According to PBE, the (10-10) face of hexagonal ScNbInC (space group P63mc) (8.4 Å film) has a calculated bandgap energy of 0.0 eV.
At the HSE06@PBE level, the (110) face of zincblende cadmium(II) selenide (11.0 Å film) shows a calculated bandgap energy of 2.0 eV. In experiments on bulk CdSe (sphalerite, F-43m), the band gap is 1.7 eV (300 K, direct).
At the PBE level, a sheet of Sn2H shows a calculated bandgap energy of 0.3 eV.
According to HSE06@PBE, the (11-20) surface of BaS (space group P63/mmc) (8.7 Å film) has a calculated bandgap energy of 3.2 eV. As measured, bulk BaS (NaCl type, Fm-3m) has a band gap of 3.81 eV (single crystal, 2 K, indirect, X conduction band to Gamma valence band).
At the HSE06@PBE level, the (11-20) face of rhombohedral Ca2F3Cl (space group R3m) (7.8 Å film) shows a calculated bandgap energy of 6.5 eV.
According to PBE, the (001) face of rutile-type silicon(IV) oxide (6.7 Å film) has a calculated bandgap energy of 2.3 eV. Measurements on bulk SiO2 (P42/mnm) find an optical gap of 8.75 eV (single crystal, 290 K, optical absorption threshold).
According to HSE06@PBE, the (100) face of orthorhombic ordered Ga0.5Al0.5N (space group Pmn21) (9.4 Å film) has a calculated bandgap energy of 3.7 eV.
At the HSE06@PBE level, orthorhombic ordered Ge0.5Si0.5O2 (space group C2221) shows a calculated bandgap energy of 6.3 eV.
According to HSE06, a 2D form of SnGeCr2Te6 has a calculated bandgap energy of 0.9 eV.
At the PBEsol level, cubic Mg3Bi (space group Pm-3m) shows a calculated bandgap energy of 0.0 eV.
According to HSEsol, a 2D form of hexagonal boron nitride (space group P-6m2) (3 layers) has a calculated bandgap energy of 5.7 eV. In the lab, BN (P-6m2) shows an optical gap of 5.83 eV (film, 1 layer, UV-vis absorption).
According to LDA, trigonal ordered In0.25Ga0.75Se (space group P3m1) has a calculated bandgap energy of 0.5 eV.